compound, symmetry, method, mean atomic volume [Å³/atom], measured
Ti2PtAl3, Cmmm, vdW-DF3-opt1, 15.2, -
Mg3Zn3S4Te2, P3m1, PET-OMat-S (machine-learned potential), 24.9, -
Ti2GaGe3, Amm2, HSEsol, 15.3, -
Föppl-structure LiO, -, DFT-LDA, 7.7, volume = 8.47 Å³/atom (diffraction)